Formula & Symmetry & System & Method & Remark & Result & expt. \\
\hline
MoSTe & - & sheet, untwisted bilayer, Te facing a hollow of the other layer & PET-OMat-S+D3(BJ) (machine-learned potential) & - & bilayer binding energy 0.618 J/m^2 & - \\
rhombohedral WNbS$_{2}$Te$_{2}$ & R3m, rhombohedral & (1,1) superlattice & PBE+D3(BJ) & - & theoretical VBM–CBM gap 0.0 eV & - \\
tetragonal NbYO$_{4}$ & I-4m2, tetragonal & - & PBEsol & - & lattice constant a 3.987 angstrom; c lattice constant 10.90 angstrom; calculated density 4.709 g/cm3; mean NN distance 2.003 angstrom; average nearest-neighbor distance around Nb (CN = 6) 1.993 angstrom & NbYO4 (C2/c): density 5.52 g/cm³ \\
hexagonal FeNi & P-6m2, hexagonal & - & PBEsol & - & mean density of states in a window of roughly ±0.4 eV centred on E$_{F}$ 1.062 states/eV per atom; near-E$_{F}$ spin polarization -31.46 %; largest local magnetic moment (spin contribution) 2.368 Bohr magnetons & FeNi (alloy, Fm-3m): ordered moment 2.6 μB (for Fe, neutron diffuse scattering) \\
SnPbSeS & P4/mmm & - & r2SCAN & - & theoretical VBM–CBM gap 0.0 eV & - \\
In2B2N2SbAs & R3m & 1 + 1 superlattice & PBEsol & - & formation energy per atom 0.0 eV per atom & - \\
orthorhombic GaIn$_{2}$P$_{2}$As & Imm2, orthorhombic & - & MS2 & - & hole effective mass m$_{h}$* harmonically averaged over directions 0.169 mₑ & - \\
orthorhombic NiGe & Pnma, orthorhombic & - & r2SCAN & - & theoretical VBM–CBM gap 0.0 eV & - \\
rhombohedral RuBiO$_{3}$ & R3c, rhombohedral & - & PBEsol & - & average volume per atom 12 Å³/atom & - \\
tetragonal Fe$_{2}$Pd & I4/mmm, tetragonal & - & PW91 & - & mean density of states in a window of roughly ±0.4 eV centred on E$_{F}$ 0.914 states/eV per atom; near-E$_{F}$ spin polarization -61.25 %; largest local magnetic moment (spin contribution) 2.806 Bohr magnetons & - \\
Bi$_{2}$SSe$_{2}$ & - & sheet, parallel-stacked bilayer, Se on top of S & r2SCAN+rVV10 & - & valence band maximum below the vacuum level 5.8 eV & - \\
tetragonal Th$_{2}$P$_{2}$SeS & P4mm, tetragonal & (1,1) superlattice & WC & doubtful: the cells may differ in a second way, such as a distortion that only some of them made, so their differences needn't come from the stated change & mean density of states in a window of roughly ±0.4 eV centred on E$_{F}$ 0.322 states/eV per atom & - \\
orthorhombic AlCuCoAs & Pmn2$_{1}$, orthorhombic & - & PBEsol & - & theoretical VBM–CBM gap 0.0 eV & - \\
monoclinic SnCl$_{4}$ & P2/c, monoclinic & - & LDA & doubtful: it includes the strain energy of another functional's geometry & formation energy per atom -1.1 eV per atom & - \\
trigonal Zn$_{2}$PI & P3m1, trigonal & - & PET-OMat-S+D3(BJ) (machine-learned potential) & - & average volume per atom 25 Å³/atom & - \\
CoCuAs2P2 & P1 & 4 + 4 superlattice & PBE & - & calculated density 5.729 g/cm3; mean NN distance 2.275 angstrom; lattice constant a 3.496 angstrom; b-axis lattice constant 4.999 angstrom; c lattice constant 11.29 angstrom; average nearest-neighbor distance around As (CN = 4) 2.404 angstrom & - \\